Relaxed structures from a DFT study of interstitial P in YF3 (Pnma)

They can include metastable forms and reference structures, such as a clean host or a free molecule. Learned potentials proposed many of the starting structures, and made any amorphous part.

A periodic cell (F144PY48, charge -3), relaxed in r2SCAN:
193
Lattice="0 -13.7217 0 12.7464 -6.8609 0 0 -6.8609 13.1298" pbc="T T T"
Y 7.196 -5.206 0.114
F 7.695 -7.62 0.161
Y 0.824 -12.009 0.299
Y 7.175 -12.015 0.255
Y 0.881 -5.14 0.275
F 3.353 -15.46 0.431
F 9.769 -15.373 0.419
F 11.696 -20.138 0.547
F 11.677 -17.584 0.522
F 5.305 -13.32 0.503
F 11.726 -13.281 0.539
F 5.274 -10.763 0.502
F 3.303 -8.752 0.522
F 9.864 -8.683 0.464
F 11.739 -10.738 0.55
F 5.344 -6.407 0.673
F 5.402 -3.798 0.793
F 2.121 -13.317 1.633
F 8.498 -13.277 1.649
F 8.454 -10.721 1.636
F 2.145 -6.445 1.645
F 8.55 -17.555 1.651
F 2.085 -10.758 1.688
F 2.094 -3.871 1.726
F 6.499 -15.373 1.808
F 0.145 -8.586 1.816
F 0.12 -1.716 1.817
Y 4.008 -12.024 1.905
Y 10.381 -11.982 1.896
F 8.484 -6.248 1.857
Y 10.389 -18.845 1.956
F 6.33 -8.663 1.953
Y 4.03 -5.129 1.978
Y 8.608 -8.506 2.285
Y 8.708 -15.435 2.426
Y 2.341 -15.44 2.471
F 6.218 -12.005 2.549
Y 2.354 -8.602 2.5
F 12.611 -18.862 2.589
F 12.593 -12.013 2.596
F 10.636 -16.7 2.714
F 4.229 -14.152 2.712
F 10.615 -14.135 2.712
F 10.531 -9.85 2.738
F 10.568 -7.29 2.711
F 6.15 -5.185 2.735
F 4.194 -16.723 2.787
F 4.192 -9.913 2.779
F 4.196 -7.306 2.772
F 7.419 -16.73 3.807
F 7.444 -14.132 3.816
F 7.448 -9.852 3.84
F 1.049 -7.283 3.842
F 1.04 -14.154 3.85
F 2.998 -12.053 3.92
F 1.057 -9.854 3.875
F 7.418 -7.323 3.881
F 1.031 -2.996 3.868
F 9.473 -18.855 4.041
F 9.435 -12.008 3.961
F 3.039 -5.153 4.025
Y 5.539 -15.424 4.092
Y 11.912 -15.433 4.102
Y 5.523 -8.602 4.143
Y 11.867 -8.572 4.081
Y 7.225 -11.982 4.612
Y 7.208 -18.882 4.663
F 3.275 -15.451 4.715
F 9.709 -15.43 4.731
Y 0.881 -12.011 4.674
Y 0.836 -5.15 4.653
F 3.313 -8.575 4.794
F 9.751 -8.53 4.836
F 11.708 -20.15 4.904
F 5.327 -17.576 4.947
F 11.717 -17.587 4.888
F 5.33 -13.261 4.876
F 11.698 -13.3 4.911
F 5.3 -10.732 4.915
F 11.692 -10.728 4.881
F 5.304 -6.452 4.939
F 8.519 -20.154 6.043
F 2.111 -17.605 6.041
F 8.554 -17.583 5.967
F 6.598 -15.402 6.02
F 2.18 -13.292 6.045
F 8.552 -13.279 5.982
F 2.218 -10.733 6.018
F 8.557 -10.67 5.975
F 2.133 -6.447 6.043
F 0.136 -15.441 6.166
F 0.155 -8.569 6.159
F 6.53 -8.58 6.207
Y 4.039 -18.869 6.329
Y 10.407 -18.866 6.284
Y 10.394 -11.981 6.255
Y 4.14 -12.077 6.471
Y 2.357 -15.46 6.799
Y 8.718 -15.455 6.778
F 6.419 -11.918 6.802
Y 8.741 -8.56 6.85
F 6.25 -18.931 6.946
F 12.627 -18.867 6.939
F 4.262 -14.336 6.898
F 12.603 -11.997 6.94
Y 2.366 -8.6 6.859
F 10.653 -16.713 7.03
F 10.628 -20.988 7.123
F 4.197 -16.75 7.106
F 10.603 -14.138 7.109
F 4.294 -9.862 7.119
F 10.662 -9.826 7.069
F 4.251 -7.305 7.106
F 7.347 -16.786 7.964
F 7.404 -14.177 8.082
F 1.069 -16.721 8.233
F 1.051 -14.167 8.209
F 9.443 -11.833 8.231
F 1.008 -9.845 8.205
F 1.022 -7.302 8.216
F 7.442 -20.984 8.252
F 2.978 -18.932 8.337
F 9.394 -18.847 8.324
F 2.885 -11.902 8.293
F 7.474 -9.82 8.254
Y 11.923 -22.296 8.458
Y 11.866 -15.443 8.481
Y 5.573 -8.569 8.5
Y 5.551 -15.378 8.641
F 5.054 -12.964 8.593
Y 7.28 -12.066 8.938
Y 0.833 -11.995 9.042
Y 0.832 -5.159 9.005
Y 7.192 -18.759 9.07
F 5.137 -17.709 9.141
F 9.658 -15.586 9.069
F 3.335 -15.361 9.149
F 3.305 -8.564 9.107
F 9.733 -22.324 9.151
F 11.715 -24.437 9.297
F 5.323 -20.178 9.306
F 11.699 -20.163 9.295
F 11.679 -17.599 9.268
F 11.7 -13.287 9.294
F 5.379 -10.682 9.301
F 8.96 -13.352 10.012
F 6.779 -16.36 10.189
F 8.528 -20.159 10.406
F 2.124 -20.143 10.402
F 8.655 -17.67 10.447
F 2.14 -17.599 10.389
F 2.13 -13.268 10.361
F 2.083 -10.712 10.412
F 8.501 -10.795 10.471
F 0.12 -8.574 10.537
F 6.526 -22.299 10.59
F 0.101 -15.437 10.551
Y 4.024 -18.873 10.683
Y 10.433 -18.88 10.707
Y 4.154 -12.032 10.738
Y 10.458 -11.997 10.717
P 6.374 -13.721 10.943
Y 8.594 -15.412 11.147
Y 8.723 -22.293 11.203
Y 2.29 -15.447 11.171
Y 2.314 -8.564 11.18
F 12.647 -25.73 11.335
F 6.221 -18.868 11.296
F 12.628 -18.87 11.349
F 4.247 -16.65 11.415
F 4.093 -9.774 11.438
F 10.607 -23.566 11.496
F 4.219 -21.006 11.481
F 10.623 -21.023 11.483
F 10.664 -16.732 11.474
F 10.616 -14.176 11.526
F 5.967 -11.083 11.697
F 3.788 -14.092 11.872
F 7.425 -20.989 12.579
F 7.369 -16.763 12.584
F 1.031 -16.729 12.591
F 1.047 -14.158 12.594
F 1.068 -9.845 12.619
F 1.048 -7.281 12.592
F 7.612 -23.457 12.745
F 3.014 -18.84 12.735
F 9.413 -12.082 12.739
Y 5.555 -22.407 12.816
F 9.443 -18.881 12.779
Y 11.914 -15.449 12.844
F 3.09 -11.858 12.816
Y 11.915 -22.285 12.881
Y 5.468 -15.379 12.947

A periodic cell (F144PY48, charge -1), relaxed in r2SCAN:
193
Lattice="0 -13.7217 0 12.7464 -6.8609 0 0 -6.8609 13.1298" pbc="T T T"
F 11.419 -13.154 0.095
F 9.618 -15.437 0.219
Y 7.184 -12.004 0.248
Y 7.201 -5.157 0.234
Y 0.822 -11.976 0.258
Y 0.819 -5.21 0.257
F 3.301 -15.449 0.38
F 3.363 -8.617 0.403
F 9.695 -8.578 0.354
F 11.695 -20.154 0.521
F 11.644 -17.597 0.452
F 5.284 -13.291 0.515
F 5.301 -10.729 0.516
F 11.689 -10.715 0.498
F 5.314 -6.426 0.52
F 5.299 -3.872 0.516
F 8.486 -17.59 1.58
F 2.121 -13.287 1.646
F 8.493 -13.285 1.572
F 8.519 -10.736 1.639
F 2.336 -6.455 1.617
F 8.51 -6.427 1.633
F 2.153 -10.729 1.688
F 2.114 -3.898 1.684
F 6.491 -15.438 1.774
P 12.715 -15.333 1.791
F 6.541 -8.587 1.782
F 0.137 -1.73 1.809
Y 10.387 -18.852 1.899
Y 4.012 -12.011 1.911
Y 10.414 -12.015 1.892
F 0.021 -6.753 1.891
Y 4.051 -5.138 1.941
Y 8.72 -15.437 2.366
Y 8.733 -8.572 2.432
Y 2.339 -15.441 2.454
F 12.598 -18.805 2.554
F 6.233 -12.014 2.556
Y 2.482 -8.584 2.607
F 6.259 -5.142 2.562
F 4.236 -16.708 2.707
F 4.229 -14.154 2.706
F 12.474 -11.58 2.745
F 4.331 -9.902 2.747
F 10.576 -9.824 2.697
F 10.619 -7.281 2.694
F 10.451 -16.794 2.83
F 10.431 -14.083 2.832
F 4.367 -7.278 2.766
F 7.435 -16.721 3.802
F 1.052 -14.126 3.823
F 7.437 -14.149 3.796
F 7.456 -9.863 3.835
F 7.451 -7.291 3.838
F 1.118 -2.928 3.929
F 9.406 -18.918 3.99
F 3.066 -11.997 4.008
F 9.422 -11.949 3.993
F 1.129 -9.88 4.018
F 1.166 -7.274 4.04
F 3.067 -5.151 4.024
Y 5.554 -15.434 4.085
Y 5.597 -8.582 4.125
Y 11.912 -8.582 4.079
Y 11.822 -15.445 4.288
Y 7.221 -18.858 4.634
Y 7.226 -12.016 4.618
Y 0.843 -11.999 4.655
Y 0.839 -5.121 4.666
F 3.36 -15.425 4.766
F 9.625 -15.44 4.82
F 3.42 -8.587 4.829
F 9.708 -8.565 4.763
F 11.696 -20.156 4.885
F 5.329 -17.581 4.885
F 11.682 -17.617 4.92
F 5.335 -13.294 4.888
F 11.694 -13.244 4.899
F 5.361 -10.731 4.925
F 5.361 -6.425 4.932
F 11.7 -10.66 4.982
F 8.486 -20.153 6.046
F 8.502 -17.594 6.034
F 2.139 -13.299 6.021
F 8.499 -13.283 6.029
F 8.485 -10.725 6.044
F 2.143 -17.583 6.054
F 2.146 -10.751 6.109
F 2.151 -6.398 6.127
F 0.131 -15.41 6.178
F 6.519 -15.439 6.155
F 6.523 -8.58 6.182
Y 4.033 -18.868 6.295
Y 10.389 -18.882 6.284
Y 4.029 -12.012 6.286
Y 10.389 -11.996 6.277
F 0.147 -8.574 6.285
Y 2.354 -15.436 6.818
Y 8.713 -15.438 6.846
Y 8.717 -8.58 6.83
F 12.606 -18.872 6.936
Y 2.356 -8.573 6.857
F 6.231 -18.852 6.952
F 6.223 -12.025 6.951
F 12.605 -12.021 6.95
F 10.609 -21.017 7.055
F 4.247 -16.719 7.079
F 10.613 -16.719 7.071
F 4.244 -14.157 7.081
F 10.619 -14.159 7.062
F 4.25 -9.864 7.094
F 10.595 -9.868 7.084
F 4.257 -7.294 7.095
F 7.405 -21.022 8.217
F 1.049 -16.725 8.189
F 7.41 -16.719 8.212
F 1.063 -14.151 8.194
F 7.405 -14.158 8.21
F 7.402 -9.866 8.217
F 1.057 -9.859 8.255
F 1.063 -7.303 8.27
Y 11.91 -22.296 8.408
F 3.06 -18.875 8.376
F 9.413 -18.88 8.354
F 3.055 -12.011 8.359
F 9.409 -12.024 8.358
Y 5.523 -15.444 8.478
Y 11.908 -15.445 8.483
Y 5.523 -8.58 8.466
Y 0.837 -18.868 9.012
Y 7.197 -18.863 9.01
Y 0.838 -12.009 9.01
Y 7.179 -12.023 9.004
F 9.65 -22.32 9.051
F 3.323 -15.444 9.127
F 9.692 -15.429 9.117
F 3.317 -8.572 9.129
F 11.694 -24.453 9.239
F 11.7 -20.142 9.219
F 11.667 -17.585 9.247
F 11.684 -13.301 9.247
F 5.311 -20.152 9.278
F 5.306 -17.586 9.264
F 5.298 -13.304 9.272
F 5.304 -10.733 9.273
F 2.118 -20.146 10.423
F 8.436 -20.135 10.386
F 2.148 -17.579 10.365
F 8.51 -17.566 10.366
F 0.171 -15.441 10.434
F 2.153 -13.307 10.365
F 8.483 -13.32 10.388
F 8.433 -10.761 10.383
F 2.137 -10.716 10.393
F 6.448 -22.305 10.527
F 6.51 -15.441 10.537
Y 10.368 -12.047 10.613
F 0.127 -8.582 10.564
Y 4.01 -18.869 10.657
Y 10.394 -18.869 10.663
Y 4.002 -12.009 10.659
Y 8.624 -22.314 11.129
F 10.511 -21.074 11.195
F 12.652 -18.836 11.238
Y 8.717 -15.453 11.206
Y 2.37 -15.444 11.218
Y 2.33 -8.583 11.208
F 12.58 -25.745 11.29
F 10.509 -23.647 11.331
F 6.207 -18.85 11.312
F 6.206 -12.03 11.31
F 4.247 -16.722 11.45
F 10.621 -16.718 11.443
F 10.611 -14.167 11.444
F 4.214 -21.016 11.465
F 4.236 -14.156 11.473
F 4.225 -9.857 11.459
Y 11.82 -22.306 12.504
F 1.028 -16.772 12.461
F 1.017 -14.116 12.474
F 7.367 -23.591 12.553
F 7.361 -21.023 12.553
F 9.29 -18.8 12.628
F 7.407 -16.717 12.586
F 7.419 -14.163 12.588
F 1.053 -9.869 12.607
F 1.046 -7.29 12.6
F 3.025 -18.852 12.728
F 2.997 -11.985 12.689
F 9.394 -12.034 12.687
Y 5.499 -22.301 12.855
Y 5.523 -15.44 12.865
Y 11.914 -15.442 12.851

A periodic cell (F144PY48, charge +1), relaxed in r2SCAN:
193
Lattice="0 -13.7217 0 12.7464 -6.8609 0 0 -6.8609 13.1298" pbc="T T T"
F 3.32 -15.451 0.319
Y 0.817 -12.025 0.26
Y 7.214 -12.003 0.282
F 3.312 -8.579 0.34
Y 7.214 -5.154 0.269
Y 0.817 -5.139 0.265
F 9.736 -15.445 0.404
F 9.693 -8.593 0.387
F 11.673 -20.162 0.517
F 11.707 -17.585 0.536
F 5.293 -13.297 0.493
F 11.701 -13.289 0.546
F 5.309 -10.743 0.485
F 11.678 -10.725 0.534
F 5.317 -6.428 0.493
F 5.285 -3.864 0.473
F 2.116 -13.316 1.643
F 2.092 -10.751 1.649
F 8.531 -6.448 1.605
F 2.113 -3.852 1.644
F 8.499 -17.605 1.7
F 8.504 -13.272 1.712
F 8.494 -10.716 1.683
F 6.533 -8.604 1.717
F 2.084 -6.411 1.654
F 0.103 -8.563 1.804
F 0.131 -1.729 1.79
Y 10.384 -18.873 1.909
F 6.497 -15.443 1.859
Y 4 -12.031 1.887
Y 10.389 -12.004 1.931
Y 4.001 -5.128 1.878
Y 2.279 -8.582 2.406
Y 2.324 -15.448 2.456
Y 8.715 -15.443 2.478
F 6.221 -12.019 2.539
Y 8.743 -8.574 2.466
F 6.21 -5.124 2.539
F 12.584 -18.893 2.554
F 12.587 -11.999 2.59
F 4.186 -9.866 2.594
F 4.174 -7.282 2.597
F 4.231 -16.717 2.679
F 10.602 -16.721 2.71
F 4.23 -14.174 2.682
F 10.596 -14.149 2.717
F 10.604 -9.86 2.738
F 10.609 -7.301 2.73
F 7.408 -7.23 3.696
F 1.024 -14.177 3.833
F 0.994 -9.864 3.812
Y 5.479 -8.561 3.814
F 7.429 -16.727 3.866
F 7.426 -14.157 3.87
F 7.375 -9.828 3.86
F 1.02 -7.298 3.865
F 1.037 -3.008 3.852
F 9.41 -18.876 3.977
F 3.004 -12.051 3.957
F 9.4 -11.971 4.024
F 3.026 -5.135 3.969
Y 5.532 -15.45 4.096
Y 11.868 -15.438 4.083
Y 11.886 -8.585 4.138
Y 7.232 -18.888 4.637
Y 0.79 -12.034 4.598
Y 7.189 -12.004 4.637
F 3.214 -8.596 4.627
Y 0.816 -5.151 4.644
F 3.316 -15.458 4.741
F 9.676 -15.43 4.753
F 5.232 -10.84 4.768
F 9.705 -8.57 4.841
F 5.259 -6.436 4.811
F 11.674 -20.16 4.918
F 5.324 -17.592 4.872
F 11.668 -17.59 4.898
F 5.308 -13.336 4.891
F 11.66 -13.286 4.9
F 11.681 -10.728 4.918
F 2.126 -17.601 6.026
F 8.504 -17.579 6.035
F 2.089 -13.336 6.002
F 2.028 -10.771 5.968
F 6.932 -8.008 5.95
F 2.22 -6.465 6.033
F 8.599 -20.099 6.105
F 8.475 -13.257 6.052
F 8.453 -10.661 6.1
Y 4.03 -18.818 6.23
F 0.144 -15.455 6.192
F 6.496 -15.449 6.182
Y 3.953 -12.093 6.224
F 0.041 -8.584 6.156
Y 10.415 -18.848 6.321
Y 10.373 -11.995 6.292
P 5.502 -8.836 6.489
Y 2.168 -8.615 6.714
Y 2.342 -15.455 6.824
Y 8.701 -15.435 6.819
F 6.223 -18.915 6.912
F 12.617 -12.027 6.928
F 6.174 -11.946 6.914
F 12.599 -18.882 6.964
Y 8.837 -8.55 7.033
F 4.439 -7.469 6.993
F 4.24 -16.729 7.069
F 10.592 -16.708 7.102
F 4.225 -14.177 7.069
F 10.579 -14.142 7.099
F 3.934 -9.949 7.126
F 10.655 -9.875 7.136
F 10.685 -21.012 7.151
F 1.081 -16.744 8.222
F 7.425 -16.733 8.216
F 1.076 -14.166 8.233
F 7.42 -14.149 8.21
F 1.008 -9.863 8.19
F 1.008 -7.307 8.171
F 3.055 -18.931 8.306
F 3.013 -12.071 8.335
F 7.359 -21.06 8.367
F 9.426 -18.892 8.403
F 9.427 -11.983 8.382
F 7.476 -9.836 8.392
Y 11.969 -22.308 8.514
Y 5.537 -15.443 8.469
Y 11.859 -15.437 8.51
Y 7.219 -18.874 9.024
Y 0.833 -12.009 9.02
Y 7.228 -12.004 9.011
Y 0.844 -5.17 9.004
F 3.335 -15.445 9.129
F 9.672 -15.439 9.141
Y 5.426 -8.588 9.139
F 3.213 -8.509 9.107
F 9.765 -22.288 9.21
F 5.261 -20.089 9.242
F 5.281 -10.797 9.226
F 11.725 -24.458 9.292
F 11.722 -20.16 9.316
F 5.319 -17.584 9.267
F 11.677 -17.593 9.279
F 5.327 -13.306 9.267
F 11.688 -13.291 9.278
F 2.142 -20.157 10.415
F 2.141 -17.598 10.387
F 8.502 -17.597 10.416
F 2.123 -13.291 10.423
F 8.507 -13.288 10.403
F 2.166 -10.71 10.391
F 8.52 -20.174 10.472
F 6.509 -15.45 10.543
F 8.53 -10.723 10.492
F 0.141 -8.579 10.544
F 0.168 -15.446 10.567
Y 10.396 -18.872 10.682
Y 4.021 -18.846 10.674
Y 4.021 -12.046 10.657
Y 10.404 -12.011 10.679
F 6.652 -22.301 10.839
Y 2.354 -15.444 11.202
Y 8.717 -15.442 11.208
Y 2.32 -8.576 11.233
F 12.615 -25.748 11.324
Y 8.822 -22.306 11.344
F 6.239 -18.902 11.309
F 12.612 -18.851 11.329
F 6.233 -11.978 11.305
F 4.335 -9.79 11.312
F 4.322 -21.069 11.355
F 4.239 -16.725 11.445
F 4.242 -14.162 11.443
F 10.681 -23.59 11.485
F 10.668 -21.005 11.503
F 10.611 -16.722 11.461
F 10.607 -14.164 11.46
F 1.07 -16.731 12.598
F 7.426 -16.732 12.586
F 1.064 -14.157 12.606
F 7.418 -14.153 12.57
F 1.037 -9.864 12.589
F 1.037 -7.305 12.599
F 7.468 -23.583 12.726
F 7.474 -21.015 12.727
F 3.042 -18.9 12.734
F 3.043 -11.982 12.726
F 9.425 -18.868 12.771
Y 5.536 -15.446 12.807
F 9.432 -11.99 12.751
Y 11.949 -22.301 12.87
Y 11.891 -15.444 12.868
Y 5.554 -22.299 12.954

A periodic cell (F144PY48, charge +3), relaxed in r2SCAN with forces of up to 0.12 eV/Å left:
193
Lattice="0 -13.7217 0 12.7464 -6.8609 0 0 -6.8609 13.1298" pbc="T T T"
Y 7.192 -12.02 0.215
Y 0.844 -5.135 0.246
Y 0.805 -11.999 0.268
Y 7.21 -5.123 0.294
F 3.338 -15.423 0.371
F 9.703 -15.406 0.386
F 3.33 -8.588 0.36
F 9.704 -8.593 0.398
F 11.681 -20.143 0.512
F 11.672 -17.572 0.527
F 5.294 -13.304 0.473
F 11.698 -13.273 0.519
F 5.28 -10.721 0.451
F 11.714 -10.714 0.531
F 5.312 -6.434 0.507
F 5.304 -3.869 0.491
F 8.527 -17.563 1.639
F 2.105 -3.869 1.644
F 6.504 -15.493 1.748
F 2.114 -13.282 1.664
F 8.507 -13.262 1.694
F 2.103 -10.715 1.67
F 2.116 -6.438 1.652
F 8.501 -6.396 1.677
Y 3.96 -11.991 1.831
F 0.13 -8.558 1.811
F 6.502 -8.594 1.823
F 0.12 -1.72 1.813
Y 10.397 -18.849 1.917
Y 10.457 -12.012 1.884
Y 3.993 -5.177 1.875
F 8.392 -10.844 1.964
Y 2.319 -15.426 2.417
Y 8.757 -15.436 2.434
F 6.131 -12.004 2.429
Y 8.725 -8.501 2.446
F 12.597 -18.867 2.542
Y 2.326 -8.573 2.452
F 4.184 -16.743 2.624
F 12.611 -12.007 2.582
F 6.206 -5.111 2.562
F 10.604 -16.699 2.749
F 10.63 -14.154 2.72
F 4.245 -9.884 2.746
F 10.568 -9.877 2.709
F 4.229 -7.307 2.706
F 10.617 -7.29 2.698
F 4.268 -14.098 2.752
F 7.319 -14.097 3.692
F 7.481 -16.758 3.785
Y 5.545 -15.589 3.835
F 1.056 -14.155 3.83
F 1.025 -9.848 3.838
F 7.389 -7.247 3.824
F 7.433 -9.674 3.918
F 1.073 -7.297 3.867
F 1.086 -2.978 3.853
F 9.42 -18.886 3.995
F 3.078 -11.985 4.027
F 3.07 -5.128 3.97
Y 11.907 -15.413 4.138
F 9.591 -12.178 4.091
Y 7.458 -11.817 4.095
Y 11.91 -8.587 4.084
Y 5.487 -8.533 4.135
Y 7.223 -18.89 4.639
Y 0.778 -11.992 4.588
Y 0.883 -5.133 4.624
F 3.427 -15.406 4.754
F 9.662 -15.368 4.846
F 3.318 -8.595 4.775
F 9.695 -8.583 4.751
F 11.687 -20.168 4.878
F 5.345 -17.556 4.891
F 11.663 -17.589 4.893
F 5.484 -10.954 4.912
F 11.72 -10.716 4.899
F 5.301 -6.403 4.909
F 11.755 -13.284 4.968
F 5.497 -13.512 5.264
F 6.838 -15.464 5.844
F 8.493 -20.191 6.032
F 2.188 -17.55 6.031
F 7.739 -13.343 6.001
F 2.027 -13.235 5.988
F 8.5 -10.871 5.952
F 2.014 -10.647 6.025
F 2.159 -6.385 6.043
F 8.539 -17.642 6.073
F 0.111 -15.431 6.156
Y 3.798 -11.867 6.247
F 6.483 -8.586 6.19
F 0.116 -8.524 6.226
Y 10.417 -18.945 6.282
Y 4.048 -18.818 6.323
Y 10.509 -11.95 6.358
P 6.337 -13.884 6.696
Y 2.29 -15.409 6.779
Y 8.704 -8.609 6.812
F 12.583 -18.868 6.949
F 6.257 -18.85 6.943
Y 2.334 -8.505 6.854
Y 8.899 -15.686 6.992
F 12.65 -11.963 6.965
F 4.237 -9.838 7.016
F 10.59 -21.04 7.093
F 10.751 -16.772 7.104
F 4.313 -16.576 7.114
F 10.456 -14.105 7.077
F 6.097 -12.206 7.118
F 10.597 -9.846 7.082
F 4.247 -7.264 7.095
F 3.982 -13.973 7.214
F 7.439 -21.039 8.228
F 1.033 -16.7 8.207
F 7.259 -16.604 8.219
F 1.018 -14.126 8.202
F 7.731 -14.025 8.212
F 7.412 -9.92 8.185
F 1.061 -9.823 8.25
F 1.067 -7.245 8.242
F 3.056 -18.821 8.375
F 9.398 -18.797 8.354
F 3.006 -11.895 8.363
F 9.387 -11.943 8.36
Y 11.898 -22.279 8.506
Y 11.967 -15.403 8.522
Y 5.53 -8.566 8.477
Y 5.294 -15.511 8.868
Y 7.21 -18.886 9.018
Y 0.852 -18.825 9.042
Y 0.804 -11.994 9.03
F 9.685 -22.305 9.143
F 3.327 -8.585 9.11
F 3.155 -15.455 9.156
F 9.744 -15.513 9.155
F 11.674 -13.26 9.244
F 11.685 -24.434 9.279
F 5.333 -20.17 9.284
F 11.649 -20.124 9.27
F 5.285 -17.673 9.273
F 11.702 -17.551 9.314
F 5.43 -13.309 9.331
Y 7.273 -11.91 9.256
F 5.312 -10.736 9.253
F 2.133 -20.147 10.414
F 8.512 -20.117 10.421
F 8.482 -17.551 10.413
F 2.137 -13.283 10.401
F 2.106 -10.724 10.441
F 6.539 -22.324 10.539
F 2.132 -17.581 10.452
F 8.552 -13.281 10.478
F 8.572 -10.685 10.482
F 0.135 -15.416 10.565
F 0.147 -8.549 10.566
Y 4.007 -18.897 10.688
Y 10.399 -18.84 10.683
F 6.576 -15.461 10.654
Y 3.995 -11.989 10.659
Y 10.454 -11.992 10.723
Y 8.755 -22.258 11.227
Y 2.343 -8.571 11.201
F 12.63 -25.725 11.317
F 6.238 -18.857 11.309
F 12.601 -18.87 11.321
Y 2.31 -15.435 11.265
Y 8.769 -15.439 11.297
F 6.248 -11.967 11.337
F 4.24 -21.033 11.432
F 4.287 -16.665 11.355
F 4.268 -14.175 11.392
F 4.234 -9.865 11.433
F 10.648 -23.548 11.476
F 10.615 -20.974 11.485
F 10.628 -16.721 11.495
F 10.653 -14.162 11.465
F 7.44 -23.569 12.6
F 7.436 -21.006 12.604
F 1.035 -16.714 12.625
F 1.051 -14.142 12.612
F 7.441 -14.146 12.644
F 1.064 -9.841 12.606
F 1.065 -7.283 12.616
F 7.484 -16.722 12.715
F 3.053 -12.026 12.729
Y 5.536 -22.312 12.795
F 3.029 -18.85 12.751
F 9.413 -18.796 12.811
F 9.428 -12.006 12.76
Y 11.912 -22.281 12.872
Y 5.544 -15.431 12.887
Y 11.937 -15.429 12.864
